DFT results

We ran GGA-PBE on C15 LaRu2 and found that its volume is 19.1 A^3/atom. As measured, it has a volume of 19.49 Å³/atom (diffraction).

When Ga5Ge3Te4 (Pmn21, No. 31) is calculated with r2SCAN+rVV10, the volume is 27.4 A^3/atom.

We ran r2SCAN+rVV10 on CsRb2BN2 (I4/mmm, No. 139) and found that its volume is 22.7 A^3/atom.

When YCo2B2 (I4/mmm, No. 139) is calculated with r2SCAN+rVV10, the volume is 11.6 A^3/atom. Experimentally, it has a volume of 11.84 Å³/atom (diffraction).

We ran r2SCAN+rVV10 on Na2PdCl4 (P21/c, No. 14) and found that its volume is 22.3 A^3/atom. Experimentally, Na2PdCl4 (P4/ncc) has a volume of 24.56 Å³/atom (diffraction).

When TiIr3B4 (P63/m, No. 176) is calculated with r²SCAN, the volume is 10.5 A^3/atom.

We ran r²SCAN on Am2O2(CN2) (P-3m1) and found that its volume is 15.2 A^3/atom.

We ran rev-vdW-DF2 on Cs6BiTe (Amm2, No. 38) and found that its volume is 68.4 A^3/atom.

We ran r²SCAN on ScInSe2 (R-3m, No. 166) and found that its volume is 25.5 A^3/atom.

When Li2PtSi3 (R-3m) is calculated with r²SCAN, the volume is 14.7 A^3/atom.

When Rb3SbTe4 (P1, No. 1) is calculated with r2SCAN+rVV10, the volume is 42.7 A^3/atom.

When NpO3 (P4/mmm, No. 123) is calculated with r²SCAN, the volume is 50.7 A^3/atom.

We ran HSE06+D3 on Li4B3N3Te2 (P321, No. 150) and found that its volume is 14.9 A^3/atom.

We ran GGA-PBEsol on Tl2HgSnTe4 (I-42m, No. 121) and found that its volume is 31.1 A^3/atom. In the lab, it shows a volume of 31.54 Å³/atom (175 K, diffraction).

We ran r2SCAN+U on LiCrGeO4 (Pmc21, No. 26) and found that its volume is 9.5 A^3/atom.

When Mg4Rh3PtGa (I4mm, No. 107) is calculated with r²SCAN, the volume is 15.2 A^3/atom.

When La2Pt (Pnma) (no spin) is calculated with r²SCAN, the volume is 35.1 A^3/atom.

We ran r2SCAN+rVV10 on Zr9Pb2C8 (R-3m, No. 166) and found that its volume is 14.9 A^3/atom.

We ran GGA-PBEsol on SrThSc2Si2 (P4/nmm, No. 129) and found that its volume is 24.6 A^3/atom.

We ran r2SCAN+rVV10 on Y2ThTe3 (Immm) and found that its volume is 29.7 A^3/atom.

When LaTcSi (P4/nmm) is calculated with r²SCAN, the volume is 22.0 A^3/atom.

We ran r²SCAN on Li2Mg2AlP3 (Imm2) and found that its volume is 18.7 A^3/atom.

When PbLaO2Br (Cmcm, No. 63) is calculated with r2SCAN+rVV10, the volume is 20.9 A^3/atom.

We ran r2SCAN+rVV10 on NaMgCl3 (R-3) and found that its volume is 22.3 A^3/atom.

When YBiO4 (P4/nbm, No. 125) is calculated with r2SCAN+rVV10, the volume is 13.0 A^3/atom.

We ran r²SCAN on CaLuPd2 (Fm-3m) and found that its volume is 20.5 A^3/atom.

We ran r²SCAN on YBi2O4I (P4/mmm) and found that its volume is 18.5 A^3/atom. In the lab, it shows a volume of 18.14 Å³/atom (diffraction).

We ran r2SCAN+rVV10 on Be2C (Fm-3m) and found that its volume is 6.7 A^3/atom. In the lab, it shows a volume of 6.77 Å³/atom (diffraction).

We ran r²SCAN on Ca5Sb3F (P63/mcm) and found that its volume is 27.9 A^3/atom.

When LaScO3 (R3c, No. 161) is calculated with r²SCAN, the volume is 13.3 A^3/atom. In the lab, LaScO3 (Pnma) shows a volume of 13.31 Å³/atom (diffraction).

We ran GGA-PBEsol on La3Rh4Ge4 (I4/mmm, No. 139) and found that its volume is 19.8 A^3/atom.

We ran r²SCAN on HfPoS (Pnma, No. 62) and found that its volume is 29.5 A^3/atom.